compound	space group	system	functional	result	experiment
cubic titanium	Im-3m	at 10 GPa	EAM (force field)	cell volume per atom 15.9 Å^3/atom	Ti (Im-3m) at ambient pressure: volume = 17.68 Å³/atom (298 K, diffraction)
In2TeSe	R3m	at 2 GPa	PET-OMat-S+D3(BJ) (machine-learned potential)	cell volume per atom 30.1 Å^3/atom	-
cubic indium	I-43d	-3% biaxial strain in the (001) plane	LDA	cell volume per atom 24.7 Å^3/atom	unstrained In (I4/mmm): volume = 26.14 Å³/atom (diffraction)
tetragonal KLiN2Sn	P-4m2	-0.5% biaxial strain in the (100) plane	PET-OMat-S (machine-learned potential)	E_strained − E_unstrained 0.299 meV per atom; average in-plane stress (tensile positive) -0.554 GPa	-
hcp ruthenium metal	P63/mmc	-	optB86b-vdW	elastic stiffness coefficient c13 186.2 GPa; elastic stiffness coefficient c33 682.4 GPa; elastic stiffness coefficient c44 197.6 GPa; Poisson's ratio (Voigt–Reuss–Hill average) 0.243; polycrystalline P-wave velocity 7.012 km/s; transverse wave speed c_T in a polycrystalline solid 4.084 km/s	C13 = 167.4 GPa (hexagonal, single crystal, 293 K, ultrasonic), C33 = 640.5 GPa (hexagonal, single crystal, 293 K, ultrasonic), C44 = 180.6 GPa (hcp), Poisson's ratio = 0.251 (hcp), longitudinal speed of sound = 6530 m/s (hcp, 293 K), transverse speed of sound = 3740 m/s (hcp)
Y3TlZnP4	P-43m	-	PET-OMAD-S (machine-learned potential)	cell volume per atom 29.0 Å^3/atom	-
rhombohedral ordered Sn0.5Ge0.5Se0.5Te0.5	R3m	+1.12% shear strain between [0001] and [1-100]	r²SCAN	theoretical band gap 0.50 eV	-
rhombohedral ordered GeS0.5Se0.5	R-3m	-	PBE	G_VRH 47.10 GPa; E_Hill 112.5 GPa; elastic stiffness coefficient c11 120.1 GPa; elastic stiffness coefficient c12 25.41 GPa; elastic stiffness coefficient c13 38.69 GPa; elastic stiffness coefficient c33 105.6 GPa	-